DFT results

We ran DFT (PBE) on hexagonal ordered W0.5Mo0.5Se2 (P-6m2) and found that its CBM effective mass is 0.49 mₑ.

We ran AM05 on monoclinic ordered Ge0.5Si1.5C3 (Cm) (-2% biaxial strain in the (001) plane) and found that its density of states N(E) averaged over approximately EF ± 0.2 eV is 0.168 states/eV per atom.

When CaC2-type BaO2 is calculated with LDA (VWN), the orientationally averaged effective hole mass (harmonic average) is 2.632 mₑ.

When rhombohedral LaAlO3 is calculated with r2SCAN meta-GGA, the atomic volume is 11 Å3/atom. In experiments on it, the volume is 10.85 Å³/atom (diffraction).

We ran PET-MAD-S 1.6+D3(BJ) (machine-learned potential) on orthorhombic Sn2SiGeO8 (Pmmm) (+1% uniaxial strain along [100]) and found that its atomic volume is 10 Å3/atom.

When monoclinic Mg4SSeTe2 (Pm) (Pm order with 62% unlike pairs) is calculated with PET-OMAD-S (machine-learned potential), the atomic volume is 28 Å3/atom.

We ran PBE+D3(BJ) on BiVSe4 (P-6m2) and found that its atomic volume is 23 Å3/atom.

We ran DFT (PBEsol) on monoclinic LiNbO3 (C2/m) (+1.6% uniaxial strain along [010], other dimensions held) and found that its average nearest-neighbor distance ⟨dNN⟩ is 1.965 angstrom, its minimum distance from Li to its nearest neighbors is 2.024 angstrom and its longest center-to-vertex distance in the Li coordination polyhedron is 2.089 angstrom.

We ran HSE06 hybrid DFT on TaVO5 (P2/m) (on the lattice of TaNbO5) and found that its computed energy band gap is 1.8 eV.

We ran PET-OMat-S (machine-learned potential) on orthorhombic FeCoPdNi (Pmmm) and found that its enthalpy of formation is 0.0 eV atom⁻¹.

We ran HSE06@PBE on rhombohedral Bi2Te3 (R-3m) and found that its computed lowest direct bandgap is 0.536 eV. Experimentally, it has a smallest direct gap of 0.18 eV.

When NiS (P4/nmm) (at 2 GPa) is calculated with DFT (PBE), the atomic volume is 16 Å3/atom. Experiment gives NiS (R3m) at ambient pressure a volume of 13.96 Å³/atom (diffraction).